DFT results

* AgCuAlGaSe4 (space group No. 6): r²SCAN directionally averaged hole effective mass (harmonic mean) 0.274 mₑ, G_Hill 21.82 GPa, Young's modulus (Voigt–Reuss–Hill average) 58.79 GPa, enthalpy of mixing ΔH_mix from the Amm2 end members AgCuAl2Se4 and AgCuGa2Se4 0.667 meV/atom, VRH Poisson's ratio 0.347, vL (polycrystal) 4.224 km s⁻¹
* Y2SnC(11-20) surface (space group No. 194), 5.4 Å film: GGA-PBEsol electron work function 2.9 eV
* Cd6TeSe5 (space group No. 1): DFT-LDA density of states N(E) averaged over approximately EF ± 0.4 eV 0.076 states/eV per atom
* MnFe3Co (space group No. 65): r²SCAN magnetization M 2.7 Bohr magnetons per atom
* LiSnAs(10-11) surface (space group No. 166), 3.6 Å film: DFT-LDA computed E_gap 0.0 eV
* Ge3SeTe2 (space group No. 156): HSE computed E_gap 0.8 eV
* Ti3MoC3N (space group No. 160), B substituting for C (B_C) (site 1 of 3), 1 in 12: HSE substitutional energy 0.1 eV
* Sc2Pd2Ag (space group P4/mbm), neutral Sc vacancy, 30-atom cell, from the pure elements: optB88-vdW (remark: doubtful: it includes the strain energy of another functional's geometry) defect formation enthalpy ΔHf 2.3 eV
* rock-salt cerium monoantimonide: optPBE-vdW density of states N(E) averaged over approximately EF ± 0.2 eV 3.113 states/eV per atom, mean carrier speed at the Fermi energy 0.717 10⁵ m/s, spin polarization P close to the Fermi level 87.41 %, highest spin moment of any atom 0.770 μ_B; vs experimental value: ordered moment 2 μB (magnetically ordered phases, for Ce, quoted from earlier experiments)
* A15 V3Pd (space group No. 223), Ga substituting for Pd (Ga_Pd), 25% Ga: PBEsol+DMFT max. long-lived d moment (PM state) 0.330 μ_B, largest instantaneous d-shell magnetic moment 1.947 μ_B
* ZrPdSn(001) surface (space group No. 62), 11.8 Å film: vdW-DF2 electron work function 4.9 eV
* lithium azide (LiN3), (010) surface plane, 11.5 Å film: HISS computed E_gap 5.7 eV
* Mo3SnS6Se2 (space group No. 156): GFN1-xTB (tight binding) density of states N(E) averaged over approximately EF ± 0.4 eV 0.116 states/eV per atom
* D019 Ti3In: PBEsol+DMFT max. long-lived d moment (PM state) 0.242 μ_B, largest instantaneous d-shell magnetic moment 1.693 μ_B, quasiparticle mass enhancement factor m*/mb 1.304
* GaTeSiAs (space group No. 156), two-dimensional structure, 1 layer: HSE06+D3 (remark: doubtful) computed Eg^dir 1.963 eV
* Al5P2As2Sb (space group No. 160): r2SCANh computed largest energy gap near the Fermi level 1.074 eV, computed occupied-unoccupied gap 1.074 eV
* MgBeZn2Te4 (space group P3m1): HSE lattice constant a 4.290 Å, lattice parameter c 14.28 Å, mass per unit volume 4.921 g cm⁻³, mean nearest-neighbour distance 2.598 Å, shortest interatomic distance 2.447 Å
* BaPtAl2 (space group R3m), (11-20) surface, 10.9 Å film: SevenNet-0 (machine-learned potential) γ_surf 0.7 J/m²
* In2GaAlTe4 (space group I-42m), (100) surface, 4.1 Å film: r2SCAN+SOC (remark: doubtful: it includes the strain energy of another functional's geometry) γ_surf 0.2 J/m²
* Ba2Cu3O4Br2 (space group No. 69), Ga substituting for Cu (Ga_Cu) (site 1 of 2), 1 in 9: vdW-DF-C09 (remark: doubtful: it includes the strain energy of another functional's geometry) substitutional energy -2.5 eV
* In3GaScAlP6 (space group No. 5): GGA-PBEsol photon energy at which the absorption coefficient reaches 10 μm⁻¹ 2.165 eV, 589 nm reflectivity 38.72 %, refractive index at 589 nm 4.259, 589 nm extinction coefficient 0.380, refractive index at 193 nm 1.333, 193 nm extinction coefficient 2.358
* Sc5Ge3 (space group Fmmm), neutral Ge vacancy (9-fold site), 32-atom cell, Ge-rich: DFT-LDA (remark: doubtful: it includes the strain energy of another functional's geometry) defect formation enthalpy ΔHf 3.2 eV
* Cd3HgS4 (space group No. 221): r2SCAN+rVV10 density of states N(E) averaged over approximately EF ± 0.4 eV 0.124 states/eV per atom
* WTe2 (space group Pmn21): MS-PBEl (remark: doubtful: it includes the strain energy of another functional's geometry) heat of formation -0.1 eV/atom; vs experimental value: formation enthalpy -38 kJ/mol (single crystal, 298.15 K, fluorine combustion calorimetry)